Calculated properties

Q: What does RPBE//r2SCAN+rVV10 give for an inhibitor layer of aniline (bound by aniline → C6H6N* + ½ H2) on bare (100) face of TiN (1.78 nm² periodic slab model) (remark: r2SCAN+rVV10 missed its lab check on layers' densities and losses; its electronic state is in doubt)?
A: The saturation coverage (until sites run out or further molecules gain over 0.7 eV less than the first) is 4.5 molecules per nm².

Task: estimate the rev-vdW-DF2 result for CH2CCHCCH adsorbed on Mo(111) (remark: this method missed its lab check on binding energies).
Answer: harmonic free energy of adsorption at 10 Pa (200 °C) -3.82 eV, harmonic free energy of adsorption at 10 Pa (300 °C) -3.49 eV and harmonic free energy of adsorption at 10 Pa (400 °C) -3.17 eV

Task: estimate the ωB97X-V result for the post-reaction complex for the gas-phase ligand metathesis MoOF$_{4}$ + Al(CH$_{3}$)$_{3}$ → MoO(CH$_{3}$)F$_{3}$ + Al(CH$_{3}$)$_{2}$F (multiplicity: singlet).
Answer: Al-F distance (bond that the reaction forms) 1.80 Å and Al-F Mayer bond order (bond that the reaction forms) 0.60

Task: estimate the HSE06 on r2SCAN geometries result for an O atom (bonded to 1 In and 2 Ga at 1.83 to 2.11 Å) in amorphous 4:1:1 indium-gallium-zinc oxide (quenched sample no. 2, free of defects) (remark: such values missed their lab check; a learned potential made the glass).
Answer: quadrupole coupling C_Q of ¹⁷O 4.51 MHz

Task: estimate the detailed balance with unit sticking on optB88-vdW//rev-vdW-DF2 result for cyclo[CH2CH2CH2CH2CH2] adsorbed on Si-terminated C49-TiSi2(021) (axes a < c < b) (remark: the same calculation in rev-vdW-DF2 missed its lab check on binding energies).
Answer: log10 of the desorption rate constant in s⁻¹ (200 °C) 11.0, log10 of the desorption rate constant in s⁻¹ (300 °C) 11.7 and log10 of the desorption rate constant in s⁻¹ (400 °C) 12.2

Task: estimate the r2SCAN result for Hf4Al3 (space group P6/mmm).
Answer: lattice constant a 5.338 Å and lattice constant c 5.398 Å
Measurements on it find a = 5.334, c = 5.429 Å (powder).

Q: What does r2SCAN+rVV10//rev-vdW-DF2 give for oxygen adatom on the (111) surface of rhodium (remark: the same calculation in rev-vdW-DF2 missed its lab check; the slab's lower magnetic state isn't used)?
A: The formation energy (against H2O(g) and H2(g)) is 0.17 eV.

Q: What does ωB97M-V/SMD//B3LYP-D4 give for the aqueous cleavage of the Ge-N bond of Ge(OH)3-NHGeH3 (a cluster model of germanium oxynitride) by HF with H3O⁺ (microsolvated by 3 additional H2O, c(preassociated etchant) = 1 mol/L, associative path) (remark: this method missed its lab check)?
A: The Gibbs energy of the reactant complex relative to the separated reactants (25 °C) is -23.1 kJ/mol, the Gibbs energy of the first transition state relative to the separated reactants (Ge-F forms and H transfer, 25 °C) is -18.5 kJ/mol, the Gibbs energy of the intermediate relative to the separated reactants (adduct, 25 °C) is -52.0 kJ/mol, the Gibbs energy of the second transition state relative to the separated reactants (Ge-N breaks, 25 °C) is 4.3 kJ/mol and the Gibbs energy of the product complex relative to the separated reactants (25 °C) is -67.8 kJ/mol.

Q: What does r2SCAN+rVV10 give for (0001)-oriented wurtzite Al$_{0.67}$Sc$_{0.33}$N between shorted (111)-oriented platinum electrodes (8 cation planes thick, ordered alloy with zigzag chains of the rarer cation, at -1% biaxial strain, fcc Pt strained to fit the film, abrupt single-domain model) (remark: not checked against measurements)?
A: The lower principal strain of the electrode to fit the film (positive if tensile) is 0.3 % and the higher principal strain of the electrode to fit the film (positive if tensile) is 0.8 %.

Q: What does CCSD(T) with measured sublimation enthalpies give for the reaction RuCp2(g) + chd(g) → Ru(s) + C6H6(g) + 2 CpH(g) (chd: 1,3-cyclohexadiene)?
A: The reaction enthalpy at 298 K is 0.27 eV.

Task: estimate the ωB97X-D3(BJ) result for gaseous SnCpMe3⁺ (doublet, cation of: (cyclopentadienyl)trimethyltin).
Answer: zero-point energy 5.217 eV

Task: estimate the r2SCAN+rVV10 result for a shorted metal-ferroelectric-metal structure of Pca2_1 Hf$_{0.5}$Zr$_{0.5}$O$_{2}$(001) with N-terminated VN(111) as top and bottom electrodes (8 cation planes thick, ordered alloy, rock-salt VN strained to fit the film, abrupt single-domain model, polarization counted from cubic fluorite, planes counted from the interface that the polarization points away from) (remark: not checked against measurements; an electrode reconstructed).
Answer: density of states at the Fermi level in cation plane 1 0.0086 per eV per cation, density of states at the Fermi level in cation plane 2 0.00036 per eV per cation, density of states at the Fermi level in cation plane 3 2.6e-05 per eV per cation, density of states at the Fermi level in cation plane 4 2.5e-06 per eV per cation, density of states at the Fermi level in cation plane 5 9.3e-06 per eV per cation and density of states at the Fermi level in cation plane 6 9.6e-05 per eV per cation